Computed values

Calculations on Sc2InYN4 (space group P2/m) with revPBE (remark: doubtful: it includes the strain energy of another functional's geometry) yield an energy of formation of -1.10 eV/atom.
With PET-OMAD-S (machine-learned potential), we obtain for orthorhombic InBiGaAlSb4 (space group Ama2) an energy of formation of 0.05 eV/atom.
Calculations on TiMo3N2 (space group Imm2) with LDA yield a density of states within about 0.2 eV of the Fermi level of 0.389 states/eV per atom.
With PBEsol, we obtain for 14H-SiC (+1.5% biaxial strain in the (10-10) plane) a volume of 10.6 Å³/atom. When unstrained SiC (P3m1) is measured, the volume is 10.35 Å³/atom (diffraction).
Calculations on trigonal V2SSe2 (space group P-3m1) (at 2 GPa) with PBE+D3(BJ) (remark: doubtful: the run may have ended in a false, metastable or unconverged electronic or spin state) yield a density of states within about 0.2 eV of the Fermi level of 0.675 states/eV per atom, a spin polarisation near the Fermi level of 20.34 % and a largest spin moment on one atom of 1.746 μB.
Calculations on monoclinic magnesium tin oxide (MgSnO3) (space group C2/m) with PBE yield a hole mass (harmonic mean over directions) of 3.146 m_e.
Calculations on hexagonal GeO2 (space group P63/mmc) with PBEsol (remark: doubtful) yield a hole mass (harmonic mean over directions) of 2.039 m_e.
Calculations on cubic Ag (space group Fm-3m) with GFN1-xTB (tight binding) yield a longitudinal speed of sound in a polycrystal of 3.900 km/s, a transverse speed of sound in a polycrystal of 1.572 km/s and an elastic Debye temperature of 198.9 K. In experiments on it, the longitudinal speed of sound is 3.65 km/s (polycrystal, 295 K), the transverse speed of sound is 1610 m/s (298 K) and the Debye temperature is 225 K (fcc).
Calculations on tetragonal Ca2SnPBr3 (space group P4/mmm) (+1.5% uniaxial strain along [100], other dimensions held) with PBEsol yield a density of states within about 0.2 eV of the Fermi level of 0.127 states/eV per atom, an energy relative to the unstrained cell of 1.691 meV/atom and a uniaxial stress, positive in tension of 1.274 GPa.
Calculations on InN (space group Fm-3m) (on the lattice of PrN) with LDA (remark: doubtful) yield a density of states within about 0.2 eV of the Fermi level of 0.267 states/eV per atom.
With PET-OMAD-S (machine-learned potential), we obtain for monoclinic Ta2Nb2AsP3 (space group C2) a bulk modulus of 183 GPa.
With PBEsol, we obtain for rhombohedral lithium tantalum niobium oxide (Li2TaNbO6) (space group R3) (+1.6% biaxial strain in the (0001) plane) a strain normal to the (0001) plane of -0.915 %.
Calculations on cubic antiperovskite Na3OCl with r2SCAN yield a hole mass (harmonic mean over directions) of 1.965 m_e.
Calculations on scheelite ZrGeO4 (+1.2% biaxial strain in the (110) plane) with PBEsol yield a volume of 10.5 Å³/atom. When unstrained ZrGeO4 (I41/a) is measured, the volume is 10.41 Å³/atom (diffraction).
Calculations on orthorhombic barium strontium oxide (BaSrO2) (space group Imma) (C2/m order) with SevenNet-0 (machine-learned potential) yield an energy relative to the R-3m order of 15.06 meV/atom.
With PET-MAD-S 1.6 (machine-learned potential), we obtain for hexagonal vanadium tungsten carbide (VWC2) (space group P-6m2) a shear modulus (Hill average) of 92.10 GPa, a Young's modulus (Hill average) of 246.6 GPa, a Poisson's ratio (Hill average) of 0.339, a longitudinal speed of sound in a polycrystal of 6.331 km/s, a transverse speed of sound in a polycrystal of 3.125 km/s and an elastic Debye temperature of 464.2 K.